Computed values

Compound; Space group; System; measured; Method; Remark; Result
GaAl8; I4/mmm; -; -; r²SCAN; -; theoretical electronic band gap 0.00 eV
Mn4FeGe3(10-12) surface; P-31m, #162; slab: large; -; r²SCAN; -; E_ad of S using r²SCAN -1.73 eV
PtIn16Nb15O48; R3, #146; -; -; r2SCAN+rVV10; -; bulk modulus B 42 GPa
pyrochlore Ce2Nd2O7(111) surface; -; -; -; r²SCAN; may be polar; E_surf 1.06 J/m2
Nb3As5O15; Pnc2, #30; -; -; HSE; -; theoretical electronic band gap 2.72 eV
ordered Cd0.25Zn0.75Se; I-42m, #121; -; Cd0.25Zn0.75Se (alloy, F-43m): band gap 2.46 eV (film, 15 K, photoluminescence); G0W0@r2SCAN; -; theoretical QP gap at the G0W0 level 2.41 eV
Ag2MgGeO4; Pc, #7; -; -; G0W0 with spin-orbit coupling; -; theoretical electronic band gap 2.47 eV
AgAsTeO6; P-31c, #163; -; -; the study of doping limits (r2SCAN, against HSE06's band edges); -; p-type doping limit relative to the valence band maximum 0.57 eV
EuY; R3m, #160; -; -; r²SCAN; -; atomic volume 36.6 Å³ per atom
Sr3Sn5; Cmcm, #63; -; volume 30.90 Å³/atom (diffraction); r²SCAN; -; atomic volume 31.8 Å³ per atom
chalcopyrite ZnSnSb2(102) surface; -; -; -; r2SCAN+rVV10; -; E_surf 0.68 J/m2
La2Rh2In; C2/c; compare: mixture; -; RPBE against the same mixture relaxed again; -; RPBE formation energy with respect to the mixture of competing phases 22 meV/atom